Calculated properties

Experiment gives SnZnO3 (R-3) an optical gap of 3.7 eV (at an unstated temperature, by optical absorption). HSE gives orthorhombic SnZnO<sub>3</sub> in Pnma, No. 62 a calculated VBM–CBM gap of 3.06 eV.

r²SCAN gives Ga<sub>Zn</sub> in tetragonal ZnMg<sub>2</sub>Ba<sub>3</sub> in P4/mmm, No. 123 (1/4 substitution) a substitution energy E<sub>sub</sub> of -0.51 eV.

r²SCAN gives a (010) film of Ga<sub>3</sub>PtRu<sub>2</sub> (parent-cubic {110} orientation, with a thickness of about 13 Å) a calculated VBM–CBM gap of 0.00 eV.

r²SCAN predicts that a (101)-oriented surface of tetragonal Zn<sub>4</sub>Pt<sub>5</sub>W in P4/mmm, No. 123 (5.5 Å thick film) has a work function Φ of 4.86 eV.

Experiment gives undoped V2O5 (orthorhombic alpha-V2O5, Pmmn) an optical gap of 2.47 eV (powder, UV-Vis absorption). AM05+U predicts that As<sub>V</sub> in alpha-V<sub>2</sub>O<sub>5</sub> in Pmmn, No. 59 (As doping level: 6.25%) has a calculated width of the largest electronic gap close to E<sub>F</sub> of 1.876 eV and a calculated energy gap between occupied and unoccupied states of 1.876 eV.

r²SCAN gives neutral V<sub>Ni</sub> in tetragonal NiPtGe in P4/nmm, No. 129 (calculated in a cell of 24 atoms) an electronic density of states near the Fermi level (within about 0.4 eV) of 0.216 states/eV per atom.

r²SCAN gives cubic GaCuAuSc in F-43m, No. 216 a calculated VBM–CBM gap of 0.00 eV.

OFR2 predicts that Pt<sub>Ir</sub> in tetragonal Ni<sub>2</sub>Ir in I4/mmm, No. 139 (Pt doping level: 20%) has an electronic density of states near the Fermi level (within about 0.4 eV) of 1.625 states/eV per atom and a spin polarization ratio near the Fermi energy of -10.73 %.

r²SCAN predicts that rhombohedral Al<sub>4</sub>Rh<sub>3</sub> in R-3m, No. 166 has a calculated VBM–CBM gap of 0.00 eV.

GGA-PBEsol predicts that KPbP in P63mc has a formation energy from the elements of -0.27 eV per atom.

HSE gives a (11-20)-oriented surface of trigonal Cu<sub>2</sub>CaSrAs<sub>2</sub> in P-3m1, No. 164 (6.3 Å thick film) an average nearest-neighbour interatomic distance of 2.576 Å, a slab thickness between the outermost nuclei of 4.455 Å and a minimum nearest-neighbour distance of 2.337 Å.

HSE predicts that a (110)-oriented surface of monoclinic Ga<sub>2</sub>Ba<sub>3</sub> in C2/c, No. 15 (18.4 Å thick film) has an electronic density of states near the Fermi level (within about 0.2 eV) of 0.587 states/eV per atom.